[r²SCAN] molybdenum diselenide in P-3m1, trigonal: reflectance R at λ = 589 nm = 43.52 %, optical constant n at 589 nm = 2.660, k at 589 nm = 2.333, optical constant n at 193 nm = 1.486, k at 193 nm = 1.852; vs experimental value: MoSe2 (2H, P63/mmc): refractive index 4.8 (at 630 nm, Kramers-Kronig reflectivity)
[PET-OMAD-S+D3(BJ) (machine-learned potential)] C6H18BGaO in P2_1/c, monoclinic, under 1 GPa pressure: mean atomic volume = 7 Å³ per atom; vs experimental value: C6H18BGaO (P21/c) at ambient pressure: volume 9.26 Å³/atom (190 K, diffraction)
[r²SCAN] Zr2Mo2C3N in R-3m, rhombohedral: average DOS within approximately ±0.2 eV of the Fermi level = 0.362 states/eV per atom
[GGA-PBEsol] Au2ZnGeS4 in Pmn2_1, orthorhombic (remark: doubtful): directionally averaged hole effective mass (harmonic mean) = 0.724 m_0